First-principles data

According to MACE-MPA-0 (machine-learned potential), Ti2Pd5Cu [I4/mmm] (remark: without LO-TO splitting) has a maximum zone-center phonon frequency (no LO-TO splitting) of 250 cm-1.
According to WC, Rh4CuAl5 [P4/mmm] ((001)-plane biaxial strain: +2.4%, cell clamped out of plane) (remark: doubtful) has a DOS within ~0.2 eV of E_F of 0.321 states/eV per atom.
At the r2SCAN level, Na2BeGeAs2 [P3m1] shows an electron effective mass m* of 0.36 mₑ.
According to LDA, Au4Ga [I-42m] has a DOS within ~0.2 eV of E_F of 0.383 states/eV per atom.
At the AM05 level, AgCuAu2Sn2 [Immm] shows a DOS within ~0.2 eV of E_F of 0.335 states/eV per atom.
At the rSCAN level, Heusler LuNi2Sn [Fm-3m] (constrained to the UNi2Sn lattice) shows a total magnetic moment per atom of 0.00 Bohr magnetons per atom.
At the r2SCAN+D3(BJ) level, Zn4SbP3Br4 [Cm] shows a hole eff. mass (directional harmonic avg.) of 0.400 mₑ.
At the HSE06 level, Co9AgCu2 [P-1] (P-1 site ordering, fraction of unlike pairs = 67%) (remark: doubtful: it includes the strain energy of another functional's geometry) shows an enthalpy of formation of 0.08 eV per atom.
According to PBEsol, CrFe3Te4 [P-43m] has a DOS within ~0.2 eV of E_F of 1.261 states/eV per atom, a spin polarization near the Fermi level of -55.17 %, a highest spin magnetic moment among all atomic sites of 2.282 μ_B, a magnetocrystalline anisotropy per atom (positive favours an easy axis over an easy plane) of 0.000 meV per atom, a K_u of 0.000 MJ/m³ and an orbital contribution to the magnetic moment of the most magnetic element of 0.128 μ_B.
At the DD-RSH-CAM level, hafnium silicate [Cmmm] (ε_biax = +2.4% in the (010) plane) shows a calculated E_g^dir of 4.662 eV.
At the PBEsol level, LiGeBiS3 [P3m1] (remark: without LO-TO splitting) shows a maximum zone-center phonon frequency (no LO-TO splitting) of 290 cm-1.
At the MACE-MPA-0 (machine-learned potential) level, Y3As2Bi [P-3m1] (P3m1 site ordering, fraction of unlike pairs = 33%) shows an incompressibility of 66 GPa.
In experiments on MgGeO3 (Pbca), the optical gap is 5.68 eV (polycrystal, 295 K, diffuse reflectance). According to PBEsol, orthorhombic perovskite magnesium metagermanate has a calculated band gap of 3.11 eV.
According to HSE06, Zn2Si2PSb2As [C2] ((001)-plane biaxial strain: +4.5%, cell clamped out of plane) has a calculated band gap of 0.74 eV.
According to rVV10, C2N2Te3 [Pnma] (ε_biax = +2.4% in the (100) plane) has an electron effective mass m* of 0.61 mₑ.
According to HSE06, ZrMnCoSn [F-43m] (remark: without LO-TO splitting) has a maximum zone-center phonon frequency (no LO-TO splitting) of 263 cm-1.
At the EAM (force field) level, Ti4AgAl5 [P4/mmm] (+0.8% [001] uniaxial strain) shows an elastic strain energy of 0.132 meV per atom and a uniaxial stress (tension positive) of 0.305 GPa.
According to SevenNet-l3i5 (machine-learned potential), Sr5Pt2Sn [I4/mcm] has a frequency of the lowest Γ-point optical mode (negative values denote imaginary frequencies) of 36.26 cm-1.
At the r2SCAN level, Hf5ZrS3 [R3] shows an average volume per atom of 19.5 A^3/atom.
According to HSE06, La4SbS7 [P-4m2] (on the lattice of La4AsS7) has a calculated band gap of 0.00 eV.
According to PBEsol+DMFT, TiAgAl3 [P3m1] (P = 20 GPa) has a max. long-lived d moment (PM state) of 0.230 μ_B, a maximum instantaneous local moment of a d shell of 1.711 μ_B and a quasiparticle mass renormalization of 1.147.
At the N12 level, FePt2Cd [P4/mmm] shows an enthalpy of formation of -0.24 eV per atom.
At the HSE06 level, Lu5Se4O [I4/mmm] shows an enthalpy of formation of -1.82 eV per atom.
According to LDA, AuCo2Sn2 [Pmma] (remark: doubtful: it includes the strain energy of another functional's geometry) has an enthalpy of formation of -0.08 eV per atom.
According to HSEsol, C2H6N10S2 [P-1] has an electron effective mass m* of 2.58 mₑ.
According to PBEsol, CoAgSn6 [R-3] has a DOS within ~0.2 eV of E_F of 0.496 states/eV per atom.
At the MACE-MPA-0 (machine-learned potential) level, YScTi2V2Ir4 [C222] (ε_biax = -1.5% in the (001) plane) (remark: doubtful: it relaxed to a cell whose proportions differ from the given one's by over 8%) shows an average volume per atom of 18.1 A^3/atom.
According to PBEsol, CaLa3Pt2Si2 [Pm] has a DOS within ~0.4 eV of E_F of 0.749 states/eV per atom.
According to HSE06, VRh [Pmma] (on the lattice of NbRh) has a total magnetic moment per atom of 1.06 Bohr magnetons per atom.
According to HSE06+D3, Ga2TeSe [P3m1] has an average volume per atom of 27.8 A^3/atom.
According to r2SCAN, Al3Ga [Pm-3m] (remark: doubtful) has a DOS within ~0.2 eV of E_F of 0.358 states/eV per atom.
At the r2SCAN level, Cd2MnReO6 [Fm-3m] (remark: doubtful) shows an average volume per atom of 11.7 A^3/atom.